First-principles data

crystal; space group; system; functional; remark; result; observed
Nb3PtRh2; P4/mmm; -; GGA-PBEsol; -; intrinsic resistivity at 300 K 17.7 μΩ·cm; -
AgBaBiSr; F-43m; +4.5% (111) biaxial strain, out-of-plane dimension fixed; HISS; -; "computed smallest valence-to-conduction band gap at the same k-point 0.439 eV; energy relative to the unstrained structure 27.81 meV/atom; average of the two in-plane principal stresses (tension taken as positive) 2.501 GPa"; -
Al2MgSe4; I-4; -; PET-OMat-S (machine-learned potential); -; lowest Γ-point phonon frequency excluding acoustic modes (imaginary reported as negative) 79.10 1/cm; -
SrTlO6I; P312; -; GGA-PBEsol; -; "lowest Γ-point phonon frequency excluding acoustic modes (imaginary reported as negative) 57.75 1/cm; average high-frequency dielectric constant 3.877; directionally averaged long-wavelength refractive index 1.969"; -
AlCuNi2; I4/mmm; -; rev-vdW-DF2; -; volume per atom 11.5 Å³ per atom; -
La2Ir3Ga; R-3m; -; GGA-PBEsol; -; compression modulus 160 GPa; -
Heusler Co2MnSb; -; -; DFT-LDA; -; "average DOS within approximately ±0.2 eV of the Fermi level 1.062 states/eV per atom; ⟨vF⟩ 2.241 10⁵ m/s; spin polarization ratio near the Fermi energy -53.61 %; largest on-site spin moment 3.207 Bohr magnetons"; -
yuanjiangite (AuSn); -; -; r²SCAN; -; ΔHf -0.13 eV per atom; formation enthalpy -30.5 kJ/mol (at 273 K, by metal solution calorimetry)
AgSbSn; F-43m; -; PBEsol+D3; -; lowest Γ-point phonon frequency excluding acoustic modes (imaginary reported as negative) 84.08 1/cm; -
CuMo2Ru; P4mm; -; GGA-PBEsol; -; volume per atom 14.0 Å³ per atom; -
AuCoNi; I4mm; -; PET-OMat-S (machine-learned potential); -; ΔHf 0.13 eV per atom; -
MgTiGa2; P4/mmm; +0.8% uniaxial strain along [001]; GGA-PBEsol; -; volume per atom 16.0 Å³ per atom; -
ordered WGe0.5Si1.5; Amm2; -; GGA-PBEsol; -; volume per atom 13.7 Å³ per atom; -
CoP4PtW2; P-3m1; -; HISS+SOC; -; average DOS within approximately ±0.2 eV of the Fermi level 0.217 states/eV per atom; -
AuBaGe2Si; I4mm; -; MACE-MPA-0 (machine-learned potential); -; ΔHf -0.42 eV per atom; -
Al4AsSb3; Amm2; at 2 GPa; r²SCAN; without LO-TO splitting; highest optical phonon frequency at Γ 366 1/cm; -
ZrCo3Si2; P6/mmm; -; BEEF-vdW; -; volume per atom 12.9 Å³ per atom; -
MnN; P-62m; -; TPSS; doubtful: it includes the strain energy of another functional's geometry; ΔHf -0.08 eV per atom; -
CuGaHf; P-6m2; -; r²SCAN; -; (ρλ)_c 55.62 10⁻¹⁶ Ω m²; -
C3Si2Ti; Pmm2; -; PBEsol+DMFT; -; "maximum dynamically screened moment of a d shell in the paramagnetic state 0.000 Bohr magnetons; largest instantaneous d-electron local moment 1.437 Bohr magnetons"; -
chalcopyrite As2CdSn; -; +1.6% (110) biaxial strain; DFT-LDA; -; "energy relative to the unstrained structure 4.673 meV/atom; average of the two in-plane principal stresses (tension taken as positive) 1.694 GPa"; -
Cd3Mg2SeTe4; I-4m2; -; PET-OMAD-S (machine-learned potential); -; volume per atom 32.3 Å³ per atom; -
HRbS; Cmcm; under 4.5 GPa; PET-OMat-S+D3(BJ) (machine-learned potential); -; volume per atom 19.5 Å³ per atom; -
ordered Ga0.75Al0.25P; Pm; -; GGA-PBEsol; -; "average high-frequency dielectric constant 9.911; directionally averaged long-wavelength refractive index 3.148"; -
orthorhombic perovskite KNbO3; -; -; DD-RSH-CAM; -; computed band gap 4.42 eV; -
GeSi3O8; C2/m; -; r²SCAN; without LO-TO splitting; highest optical phonon frequency at Γ 931 1/cm; -
Mo2S2Se4W; Cm; -; rVV10; -; lowest Γ-point phonon frequency excluding acoustic modes (imaginary reported as negative) 89.42 1/cm; -
CaGePd3; P4mm; -; r2SCAN+D3(BJ)-ATM; -; volume per atom 18.3 Å³ per atom; -
HfSe4Sn; Cm; -; rev-vdW-DF2; -; volume per atom 26.5 Å³ per atom; -
Sc2PSe; P4/mmm; -; mBEEF; -; volume per atom 19.7 Å³ per atom; -
GeSi5; P3m1; -2.25% (0001) biaxial strain, out-of-plane dimension fixed; Tersoff (force field); -; "energy relative to the unstrained structure 15.87 meV/atom; average of the two in-plane principal stresses (tension taken as positive) -5.786 GPa"; -
NaSnBr3; Cmc21; +1.5% biaxial strain in the (010) plane, other dimensions held; HSE; -; computed smallest valence-to-conduction band gap at the same k-point 3.202 eV; -